First-principles data

GdYBr6, two-dimensional structure | DFT-r2SCAN | magnetic moment: 0.88 μB per atom
LuFe6Ge3Si3 [P-6m2, No. 187], [0001] axis strained by +2.4%, remaining dimensions unchanged | DFT-PBE | magnetic moment: 0.61 μB per atom
RuNiCu2 [Cm, No. 8] | DFT-r2SCAN | magnetic moment: 0.28 μB per atom
Co2Zn2In2O7 [P6_3/mmc, No. 194] | DFT-r2SCAN | magnetic moment: 0.00 μB per atom
NiCoO2 [R-3m, No. 166], with the lattice vectors of PtCoO2 | DFT (LDA) | magnetic moment: 0.00 μB per atom
Fe2PtPd [P4/mmm], spins ferromagnetic | DFT-PBEsol | magnetic moment: 1.61 μB per atom
CuCr2O3 [C2/m, No. 12] | DFT-HSE06 | magnetic moment: 0.17 μB per atom
Ti3VO8 [P2/m, No. 10] | DFT-PBE | magnetic moment: 0.08 μB per atom
VHI [P6_3/mmc, No. 194], at 6 gigapascals | DFT-PBE | magnetic moment: 1.00 μB per atom
MnB2 [P6/mmm] | WC (remark: not the ground state) | magnetic moment: 0.61 μB per atom; vs expt.: saturation moment per atom 0.19 μB (per Mn atom, corrected for Mn3B4 impurity)
Eu6FeNiTl [Immm, No. 71] | PBE+U | magnetic moment: 4.75 μB per atom
Mn5CdO8 [F222, No. 22] | PBE+U | magnetic moment: 0.36 μB per atom
Sn2FeNbO6 [P4/mmm, No. 123] | DFT-PBEsol | magnetic moment: 0.33 μB per atom
L10 NiFe, at 20 gigapascals | PW91 | magnetic moment: 1.59 μB per atom; vs expt.: NiFe (alloy, Fm-3m) at ambient pressure: saturation moment per atom 1.64 μB (magnetic induction)
Cs6CuZnCl10 [I-42m, No. 121] | DFT-PBEsol | magnetic moment: 0.06 μB per atom
RbNiF4 [Pmmn, No. 59] | PBE+U | magnetic moment: 0.00 μB per atom
Y2MnIrPb2 [P-4m2, No. 115] | DFT-r2SCAN | magnetic moment: 0.69 μB per atom
La2FeGaO6 [P4/mmm, No. 123] | DFT-PBE (remark: doubtful) | magnetic moment: 0.25 μB per atom
Mn2CoPdNi12 [I4/mmm, No. 139] | DFT-PBE | magnetic moment: 0.99 μB per atom
RbZnVF6 [Imma, No. 74] | PBE+U | magnetic moment: 0.22 μB per atom
CuInF4 [Cmmm, No. 65] | DFT-PBE | magnetic moment: 0.03 μB per atom
VO [Pm-3m, No. 221], with the lattice vectors of NbO | DFT-PBEsol | magnetic moment: 0.09 μB per atom
RbCuMnS2 [I-4m2, No. 119], (001) biaxial strain, ε = -1.5% | mBJ | magnetic moment: 1.00 μB per atom
CaTiAsBr [Pmm2] | DFT-PBE | magnetic moment: 0.46 μB per atom